{"formula": "rhombohedral Ag₃Na₂RbP₂", "sg": "No. 166", "xc": "DD-RSH-CAM with spin-orbit coupling", "theoretical band-gap energy [eV]": 1.37}
{"formula": "orthorhombic GaZnAgTe₃", "sg": "No. 20", "xc": "G0W0 with spin-orbit coupling", "theoretical band-gap energy [eV]": 1.35}
{"formula": "TiTaNb", "sg": "Fmm2", "xc": "DFT (r2SCAN)", "theoretical band-gap energy [eV]": 0.00}
{"formula": "monoclinic Al₂Au₅Cu₅", "sg": "No. 12", "xc": "DFT (r2SCAN)", "theoretical band-gap energy [eV]": 0.00}
{"formula": "HgP2", "sg": "P43212", "xc": "hybrid DFT (HSE06)", "theoretical band-gap energy [eV]": 1.83}
{"formula": "orthorhombic CdSO₄", "sg": "No. 63", "xc": "hybrid DFT (HSE06)", "theoretical band-gap energy [eV]": 4.99}
{"formula": "orthorhombic Ti₂ScN", "sg": "No. 65", "xc": "DFT (r2SCAN)", "theoretical band-gap energy [eV]": 0.00}
{"formula": "α-TaBiO₄", "experimental value": "TaBiO4 (phase not stated): band gap = 2.7 eV", "xc": "an optimally tuned hybrid with spin-orbit coupling", "theoretical band-gap energy [eV]": 4.58}
{"formula": "YCuTeSe", "sg": "P21/c", "xc": "DD-r²SCANH with spin-orbit coupling", "theoretical band-gap energy [eV]": 1.08}
{"formula": "cubic BiCdNi", "sg": "No. 216", "xc": "r²SCAN+rVV10", "theoretical band-gap energy [eV]": 0.00}
{"formula": "defect stannite Ga₂ZnSe₄", "experimental value": "band gap = 2.32 eV (defective stannite, single crystal, 298 K, optical absorption)", "xc": "DD-RSH-CAM with spin-orbit coupling", "theoretical band-gap energy [eV]": 2.37}
{"formula": "monoclinic AuCa₁₆Si₇O₃₂", "sg": "No. 8", "xc": "hybrid DFT (HSE06)", "theoretical band-gap energy [eV]": 1.91}
{"formula": "PdSnSe2", "sg": "C2/m", "xc": "r²SCAN+rVV10", "theoretical band-gap energy [eV]": 0.00}
{"formula": "monoclinic CaMgAsO₄F", "sg": "No. 15", "xc": "hybrid DFT (HSE06)", "theoretical band-gap energy [eV]": 6.37}
{"formula": "AuCu3-type Pd₃Lu", "experimental value": "band gap = 0 eV (a metal, no gap)", "xc": "DFT (r2SCAN)", "theoretical band-gap energy [eV]": 0.00}
{"formula": "Mg31VO32", "sg": "Pm-3m", "xc": "r²SCAN0", "theoretical band-gap energy [eV]": 4.95}
{"formula": "orthorhombic BaTe₂O₆", "sg": "No. 63", "xc": "evGW0", "theoretical band-gap energy [eV]": 4.24}
{"formula": "tetragonal ZnCd₂HgMg₂₈O₃₂", "sg": "No. 139", "xc": "DD-RSH-CAM with spin-orbit coupling", "theoretical band-gap energy [eV]": 5.74}
{"formula": "Rh4Zn3Al", "sg": "I4/mmm", "xc": "DFT (r2SCAN)", "theoretical band-gap energy [eV]": 0.00}
{"formula": "monoclinic ThGeN", "sg": "No. 11", "xc": "hybrid DFT (HSE06)", "theoretical band-gap energy [eV]": 0.00}
{"formula": "Zn₂SiO₄ phase IV", "experimental value": "Zn2SiO4 (willemite, R-3): band gap = 5.4 eV", "xc": "hybrid DFT (HSE06)", "theoretical band-gap energy [eV]": 4.65}
{"formula": "6R-TaS₂", "sg": "No. 160", "xc": "r²SCAN+rVV10", "theoretical band-gap energy [eV]": 0.00}
{"formula": "Tl2PbS2", "sg": "R-3m", "xc": "hybrid DFT (HSE06)", "theoretical band-gap energy [eV]": 0.47}
{"formula": "trigonal Mg₂SrAs₂", "sg": "No. 164", "case": "start: r²SCAN", "xc": "GW (G0W0 from r²SCAN)", "theoretical band-gap energy [eV]": 2.41}
{"formula": "rhombohedral Bi₂BaNa₄", "sg": "No. 166", "xc": "r²SCAN+rVV10", "theoretical band-gap energy [eV]": 0.67}
{"formula": "tetragonal AlAgTe₂", "sg": "No. 122", "experimental value": "band gap = 2.35 eV", "xc": "DD-RSH-CAM with spin-orbit coupling", "theoretical band-gap energy [eV]": 2.29}
{"formula": "orthorhombic LaYO3", "sg": "Pnma", "xc": "HSEsol", "theoretical band-gap energy [eV]": 6.29}
{"formula": "orthorhombic FeSb₃O₇", "sg": "No. 20", "xc": "hybrid DFT (HSE06)", "theoretical band-gap energy [eV]": 0.43}
{"formula": "rhombohedral Tl₂GeTeO₆", "sg": "No. 146", "xc": "DD-r²SCANH with spin-orbit coupling", "theoretical band-gap energy [eV]": 3.81}
{"formula": "spinel Y2CdSe4", "sg": "Fd-3m", "case": "start: r²SCAN", "xc": "GW (G0W0 from r²SCAN)", "theoretical band-gap energy [eV]": 2.02}
{"formula": "BaSr2GaO4F", "sg": "I4/mcm", "xc": "hybrid DFT (HSE06)", "theoretical band-gap energy [eV]": 5.72}
{"formula": "Ag2Al2Te3S", "sg": "C2", "xc": "hybrid DFT (HSE06)", "theoretical band-gap energy [eV]": 2.16}